Computed values

In the lab, Cu4O3 (I41/amd) shows a = 5.84, c = 9.93 Å (paramelaconite, tetragonal).
Task: estimate the BLYP result for the copper oxide Cu4O3 [I41/amd].
Answer: lattice constant a 6.032 Å and lattice constant c 9.926 Å

In experiments on ScPd (Pm-3m), a = 3.283 Å (experimental lattice constant quoted from earlier work).
Q: What does r²SCAN give for ScPd [Pm-3m]?
A: The lattice constant a is 3.299 Å.